Q: What does DFT-HSE06 give for RuIrGaGe2 (P-4c2)?
A: The computed Eg^dir is 0.36 eV.

Task: estimate the DFT-HSE06 result for K2SrMgBi2 (Pmc21).
Answer: computed Eg^dir 0.59 eV

Q: What does DFT-PBE give for CsCuZrS3 (Cmcm)?
A: The computed Eg^dir is 0.66 eV.
Experiment gives it a band gap of 1.42 eV (diffuse reflectance).

Q: What does DFT-HSE06 give for ordered Y2Te1.5Se1.5 (R3m)?
A: The computed Eg^dir is 2.13 eV.

Task: estimate the DFT-HSE06 result for rock-salt CaO (Fm-3m).
Answer: computed Eg^dir 5.73 eV
In experiments on it, the smallest direct gap is 6.88 eV (NaCl structure, 2 K, at X).

Q: What does HSEsol give for Nowotny–Juza LiMgAs?
A: The computed Eg^dir is 2.51 eV, the density is 3.06 g/cm³ and the E_compound − E_competing phases is -89 meV atom⁻¹.

Task: estimate the DFT-HSE06 result for scheelite-type ScVO4 (I41/a).
Answer: computed Eg^dir 3.98 eV
Experiment gives ScVO4 (I41/amd) an optical gap of 3.49 eV (77 K, lowest band of the luminescence excitation spectrum).

Q: What does DFT-HSE06 give for K2PbCl6 (Fm-3m)?
A: The computed Eg^dir is 2.21 eV and the computed band gap in the presence of spin-orbit coupling is 2.21 eV.